First-principles data

DFT-PBEsol predicts that cubic SrZrO3 (remark: doubtful) has a hole eff. mass (directional harmonic avg.) of 1.832 m_e.
PET-OMat-S (machine-learned potential) gives YCrO3 (R-3c, rhombohedral) (-1.5% biaxial strain parallel to (0001)) a strain-induced change in total energy of 7.243 meV atom⁻¹.
PET-OMat-S (machine-learned potential) predicts that Ge3Si3N8 (Pm, monoclinic) (-0.75% biaxial strain parallel to (100)) has a strain-induced change in total energy of 1.553 meV atom⁻¹ and an average in-plane normal stress (+ tensile, − compressive) of -2.858 GPa.
DFT (LDA) gives cubic perovskite PbHfO3 (Pm-3m starting model) a calculated lowest direct bandgap of 2.368 eV. As measured, PbHfO3 (perovskite, Pbam) has a band gap of 3.4 eV (optical measurement).